{"compound": "V5Ge3", "space_group": "#140", "method": "DFT (LDA)", "cell parameter a [angstrom]": 9.384, "lattice constant c [angstrom]": 4.732, "observed": "a = 9.55, c = 4.83 Å (W5Si3 type)"}
{"compound": "monoclinic TaNi3", "method": "revPBE", "atomic volume [Å^3/atom]": 12.6, "observed": "TaNi3 (Pmmn): volume 12.34 Å³/atom (diffraction)"}
{"compound": "stibnite Sb2S3", "space_group": "Pnma", "method": "BLYP", "remark": "it relaxed far from the starting structure", "highest phonon frequency as q → 0 including the nonanalytic term [cm-1]": 329}
{"compound": "tetragonal TiBe12", "method": "LAK", "magnetic moment [μ_B/atom]": 0.00}
{"compound": "Re3B", "space_group": "#63", "method": "PBE0", "formation energy [eV atom⁻¹]": -0.27}
{"compound": "K3Nb2AsSe11", "space_group": "Cc", "method": "BLYP", "remark": "it relaxed far from the starting structure", "cell parameter a [angstrom]": 15.815, "b lattice parameter [angstrom]": 14.005, "lattice constant c [angstrom]": 10.488, "lattice angle β [degrees]": 98.96}
{"compound": "IrGe", "space_group": "#62", "method": "DFT-PBE", "formation energy [eV atom⁻¹]": -0.30, "observed": "formation enthalpy -66.2 kJ/mol (by direct synthesis calorimetry)"}
{"compound": "orthorhombic perovskite TbScO3", "method": "PBE0", "cell parameter a [angstrom]": 5.712, "b lattice parameter [angstrom]": 7.916, "lattice constant c [angstrom]": 5.434, "observed": "a = 5.729, b = 7.917, c = 5.465 Å (diffraction, on the paper's own axes)"}
{"compound": "cubic perovskite KNiF3", "method": "rVV10", "cell parameter a [angstrom]": 4.037, "observed": "a = 4.013 Å (E2_1 (perovskite type))"}
{"compound": "tetragonal CsAuI3 perovskite", "method": "HSE06, corrected for spin-orbit coupling", "calculated energy band gap [eV]": 1.32, "observed": "band gap 1.06 eV (powder, optical absorption edge)"}
{"compound": "NdGaO3", "space_group": "Pnma", "method": "r2SCAN+D4", "highest phonon frequency as q → 0 including the nonanalytic term [cm-1]": 704}
{"compound": "NaCeP2Se6", "space_group": "#14", "system": "lattice parameters and atomic positions from r2SCAN+rVV10", "method": "r2SCAN0", "calculated direct band gap [eV]": 3.82}
{"compound": "barite-type SrSO4", "method": "DFT-r2SCAN", "cell parameter a [angstrom]": 8.354, "b lattice parameter [angstrom]": 5.355, "observed": "a = 8.377, b = 5.35, c = 6.873 Å (diffraction, on the paper's own axes)"}
{"compound": "KPb2Cl5", "space_group": "#14", "method": "revPBE", "single-crystal elastic constant C33 [GPa]": 19.4, "single-crystal elastic constant C44 [GPa]": 4.2, "single-crystal elastic constant C66 [GPa]": 4.5}
{"compound": "AlTi4N3", "space_group": "#194", "method": "HSE06+D3", "formation energy [eV atom⁻¹]": -1.69}
{"compound": "LaOBr", "space_group": "P4/nmm", "method": "DFT-r2SCAN", "formation energy [eV atom⁻¹]": -3.27}
{"compound": "TlCl", "space_group": "Pm-3m", "method": "DFT-HSE06", "calculated energy band gap [eV]": 2.96, "observed": "band gap 3.2 eV (cubic)"}
{"compound": "Pd3P2S8", "space_group": "P-3m1", "system": "on the r2SCAN+rVV10 structure", "method": "HISS", "calculated direct band gap [eV]": 3.40}
{"compound": "α-CsCl", "space_group": "Pm-3m", "method": "revPBE+D3", "highest phonon frequency as q → 0 including the nonanalytic term [cm-1]": 148, "LO phonon frequency at Γ [cm-1]": 148, "observed": "zone-centre LO phonon 165 cm⁻¹ (CsCl type, infrared reflectivity oscillator fit)"}
{"compound": "NbSe3", "space_group": "P21/m", "method": "vdW-DF-cx", "cell parameter a [angstrom]": 9.986, "b lattice parameter [angstrom]": 3.463, "lattice constant c [angstrom]": 15.461, "lattice angle β [degrees]": 108.15}
{"compound": "rocksalt CoO", "space_group": "#225", "method": "rev-vdW-DF2", "spin magnetic moment μ_S on the cobalt atom [Bohr magnetons]": 2.31, "observed": "ordered moment 3.8 μB (rock salt, for Co)"}
{"compound": "CsCl-type CsBr", "method": "r2SCANh", "T_D [K]": 141, "observed": "Debye temperature 118 K (CsCl type, 298 K, diffraction, X-ray Debye-Waller factors)"}
{"compound": "CsGeB3O7", "space_group": "#33", "method": "DFT-PBE", "calculated energy band gap [eV]": 4.54, "observed": "band gap 5.76 eV"}
{"compound": "half-Heusler MnIrSn", "method": "HSEsol", "formation energy [eV atom⁻¹]": -0.35}